DFT results

- InGeAsO6 (P312): HSE06 calculated energy gap 3.98 eV
- nickel chromite (NiCr₂O₄) (Imma, orthorhombic): r2SCAN+U bulk modulus B 192 GPa; vs measured: NiCr2O4 (I41/amd): bulk modulus 183 GPa (powder, 300 K, synchrotron XRD in helium-loaded diamond-anvil cell)